compound; symmetry; system; method; remark; result; lab value
Cu2O; Pn-3m; N substituting for O, 1 in 8; AM05; -; "calculated widest gap near the Fermi level 0.508 eV; calculated gap between filled and empty levels 0.000 eV"; undoped Cu2O (cuprite, Pn-3m): band gap = 2.2 eV
ordered Ge0.25Si0.75; R3m, #160; neutral vacant Si site (Va(Si)) (site 3 of 6), 32-atom cell; HSE06@PBE; doubtful: the cell, or its vacuum, may be too small for this result; "calculated widest gap near the Fermi level 0.536 eV; calculated gap between filled and empty levels 0.536 eV"; -
LiGaS2; Pmn21; neutral S vacancy (next to 1 Ga and 3 Li), 32-atom cell; PBE; -; "calculated widest gap near the Fermi level 2.121 eV; calculated gap between filled and empty levels 2.121 eV"; undoped LiGaS2 (orthorhombic Pna21): band gap = 4.15 eV (single crystal, optical absorption)
anatase TiO2; I41/amd; neutral Ti vacancy, 30-atom cell; HSEsol; -; "calculated widest gap near the Fermi level 2.329 eV; calculated gap between filled and empty levels 0.000 eV; net spin moment of the cell 4 μB; largest spin moment on one atom 0.638 μB"; undoped TiO2 (anatase, I41/amd): band gap = 3.2 eV (bulk)
ordered Hf0.5Ti0.5S2; P-3m1, #164; -; rev-vdW-DF2; -; "calculated widest gap near the Fermi level 0.213 eV; calculated gap between filled and empty levels 0.213 eV"; -
ferroelectric orthorhombic hafnium oxide; -; -; HSE06@PBE; -; "calculated widest gap near the Fermi level 6.288 eV; calculated gap between filled and empty levels 6.288 eV"; HfO2 (amorphous): band gap = 5.7 eV (electron energy loss spectroscopy)
ordered ZnS0.6Se0.2Te0.2; Imm2, #44; -; HSE06@PBE; -; "calculated widest gap near the Fermi level 1.949 eV; calculated gap between filled and empty levels 1.949 eV"; -
ordered In0.75Ga0.25Te0.25Se0.75; P3m1, #156; neutral In-on-Ga antisite (In(Ga)), 32-atom cell; HSE06@PBE; -; "calculated widest gap near the Fermi level 0.943 eV; calculated gap between filled and empty levels 0.943 eV"; -
HINaRb; P4mm, #99; -; HSE06; -; "calculated widest gap near the Fermi level 4.292 eV; calculated gap between filled and empty levels 4.292 eV"; -
ordered In0.5Ga0.5S0.5Se0.5; P-6m2, #187; neutral vacant Se site (Va(Se)), 32-atom cell; LDA; -; "calculated widest gap near the Fermi level 0.575 eV; calculated gap between filled and empty levels 0.575 eV"; -
alpha-quartz BeF2; P3121; -; LDA; -; "calculated widest gap near the Fermi level 7.912 eV; calculated gap between filled and empty levels 7.912 eV"; -
SrCd2PAs; P4mm; Ag substituting for Cd, 8.33% Ag; PBE; -; "calculated widest gap near the Fermi level 0.749 eV; calculated gap between filled and empty levels 0.000 eV"; -
MgNiO2; R-3m, #166; -; PBE0; -; "calculated widest gap near the Fermi level 5.566 eV; calculated gap between filled and empty levels 5.566 eV; largest spin moment on one atom 1.698 μB"; -
zinc-blende BeSe; F-43m; S substituting for Se, 1 in 27; HSE06@PBE; -; "calculated widest gap near the Fermi level 3.446 eV; calculated gap between filled and empty levels 3.446 eV"; undoped BeSe (F-43m): band gap = 4.2 eV
ordered Ga0.6Al0.4N; Cm, #8; neutral Al-on-Ga antisite (Al(Ga)) (site 3 of 3), 30-atom cell; HSE06@PBE; -; "calculated widest gap near the Fermi level 4.012 eV; calculated gap between filled and empty levels 4.012 eV"; Ga0.6Al0.4N (alloy, wurtzite, P63mc): band gap = 4.22 eV (film, 295 K, optical transmission)
ordered Ge0.2Si0.8; Cm, #8; P incorporated on the Si sublattice (P(Si)) (site 6 of 8), 1 in 24; GFN1-xTB (tight binding); -; "calculated widest gap near the Fermi level 0.505 eV; calculated gap between filled and empty levels 0.000 eV"; Ge0.2Si0.8 (alloy, amorphous): optical gap = 1.62 eV (film, hydrogenated (a-Si1-xGex:H), glow discharge)